First-principles data

Q: What does PBEsol give for ZnAg7 (Pmm2, No. 25)?
A: The density of states within about 0.2 eV of the Fermi level is 0.264 states/eV per atom.

Task: estimate the BLYP result for NbC (P63/mmc).
Answer: density of states within about 0.2 eV of the Fermi level 0.485 states/eV per atom and mean Fermi velocity 5.556 10⁵ m/s

Q: What does LDA give for a sheet of NbSnS2Se2?
A: The density of states within about 0.2 eV of the Fermi level is 0.408 states/eV per atom.

Q: What does TPSS give for Ti2CSi (Pmmn) (at 3 GPa)?
A: The density of states within about 0.2 eV of the Fermi level is 0.360 states/eV per atom.

Q: What does PBEsol give for MgZr2N3Br (P4/mmm)?
A: The density of states within about 0.2 eV of the Fermi level is 0.181 states/eV per atom, the shear modulus (Hill average) is 68.39 GPa, the Young's modulus (Hill average) is 177.6 GPa, the elastic constant C11 is 346.8 GPa, the elastic constant C12 is 104.8 GPa and the elastic constant C13 is 45.88 GPa.

Task: estimate the PBEsol result for Ti4In2CO (P-3m1, No. 164) (-1.5% biaxial strain in the (0001) plane, other dimensions held).
Answer: density of states within about 0.2 eV of the Fermi level 0.513 states/eV per atom, energy relative to the unstrained cell 7.192 meV/atom and mean in-plane stress, positive in tension -5.325 GPa

Q: What does LDA give for ScVH2 (Pmmm, No. 47)?
A: The density of states within about 0.2 eV of the Fermi level is 0.612 states/eV per atom.

Q: What does optB88-vdW give for cesium-I (-0.8% uniaxial strain along [001])?
A: The density of states within about 0.2 eV of the Fermi level is 1.308 states/eV per atom and the mean Fermi velocity is 5.440 10⁵ m/s.

Q: What does WC give for W3Mo2N5 (Amm2)?
A: The density of states within about 0.2 eV of the Fermi level is 0.510 states/eV per atom.

Q: What does PBEsol give for B2 NiMn (Pm-3m)?
A: The density of states within about 0.2 eV of the Fermi level is 0.777 states/eV per atom, the mean Fermi velocity is 3.461 10⁵ m/s, the spin polarisation near the Fermi level is -63.10 % and the largest spin moment on one atom is 3.333 μB.

Task: estimate the vdW-DF-cx result for fcc Ir (Fm-3m).
Answer: density of states within about 0.2 eV of the Fermi level 0.910 states/eV per atom, mean Fermi velocity 8.033 10⁵ m/s, shear modulus (Hill average) 224.4 GPa, Young's modulus (Hill average) 560.7 GPa, elastic constant C11 593.2 GPa and elastic constant C12 263.4 GPa
When it is measured, the shear modulus is 209.7 GPa, the Young's modulus is 528 GPa, the C11 is 580 GPa (fcc, 298 K) and the C12 is 242 GPa (fcc, 298 K).

Q: What does revTPSS give for CsCl-type SiRu (Pm-3m) (on the lattice of AlRu) (remark: doubtful)?
A: The density of states within about 0.2 eV of the Fermi level is 0.126 states/eV per atom.

Task: estimate the PBE result for tungsten carbide (WC) (P63mc, No. 186).
Answer: density of states within about 0.2 eV of the Fermi level 0.248 states/eV per atom

Q: What does LDA give for CrCTe (Pmn21, No. 31) (+1% biaxial strain in the (010) plane)?
A: The density of states within about 0.2 eV of the Fermi level is 0.325 states/eV per atom, the spin polarisation near the Fermi level is 71.72 % and the largest spin moment on one atom is 2.562 μB.

Task: estimate the vdW-DF-C09 result for PbTaCSn (R3m).
Answer: density of states within about 0.2 eV of the Fermi level 0.491 states/eV per atom and mean Fermi velocity 6.433 10⁵ m/s

Task: estimate the LDA result for tetragonal Mo2B (I4/mcm) (-2% biaxial strain in the (001) plane).
Answer: density of states within about 0.2 eV of the Fermi level 0.670 states/eV per atom

Q: What does LDA give for Sn2AsBr (Amm2) (at 1.5 GPa) (remark: doubtful)?
A: The density of states within about 0.2 eV of the Fermi level is 0.206 states/eV per atom.

Task: estimate the PBE result for ordered Hf0.5Zr0.5N (C2/m, No. 12) (+0.8% biaxial strain in the (010) plane).
Answer: density of states within about 0.2 eV of the Fermi level 0.309 states/eV per atom

Q: What does PBE give for WAl4 (I4/m) (-2.4% biaxial strain in the (100) plane) (remark: doubtful: the cells may differ in a second way, such as a distortion that only some of them made, so their differences needn't come from the stated change)?
A: The density of states within about 0.2 eV of the Fermi level is 0.342 states/eV per atom, the energy relative to the unstrained cell is 3.368 meV/atom and the mean in-plane stress, positive in tension is -3.203 GPa.

Q: What does PBE give for CdSnO2 (P4/nmm, No. 129) (on the lattice of ZnSnO2)?
A: The density of states within about 0.2 eV of the Fermi level is 0.185 states/eV per atom.

Task: estimate the PBE result for PtPd2NiSi4 (Pm).
Answer: density of states within about 0.2 eV of the Fermi level 0.282 states/eV per atom

Q: What does r2SCAN+rVV10 give for ZrAlB4 (Pmmm, No. 47)?
A: The density of states within about 0.2 eV of the Fermi level is 0.145 states/eV per atom.

Q: What does PBE give for hafnium monosilicide (HfSi) (Pnma, No. 62) (on the lattice of TiSi)?
A: The density of states within about 0.2 eV of the Fermi level is 0.192 states/eV per atom.

Q: What does PBEsol give for tungsten dioxide (WO2) (Fm-3m, No. 225) (at 6 GPa)?
A: The density of states within about 0.2 eV of the Fermi level is 1.369 states/eV per atom and the mean Fermi velocity is 2.186 10⁵ m/s.